DFT results

DFT (r2SCAN) predicts that Hf3Zr2TaN6 (space group P3m1) has a mean atomic volume of 11.6 Å^3/atom.
DFT (PBEsol) gives Ti5Mn3 (space group P4/mmm) a mean atomic volume of 13.7 Å^3/atom.
OFR2 predicts that CoPt3 (space group Pmmn) has a magnetic moment of 0.75 μB/atom. In the lab, Co0.25Pt0.75 (Pm-3m) shows a saturation moment per atom of 0.7 μB.
DFT (PBEsol) predicts that CrGeAl2 (space group I4/mmm) (at 5 GPa) has a unit-cell edge length a of 3.695 Å, a lattice constant c of 8.017 Å, a ρ_calc of 5.419 g/cm³, a mean nearest-neighbour distance of 2.613 Å, a min. Al–1NN distance of 2.613 Å and a longest Al bond length in the first coordination shell of 2.726 Å.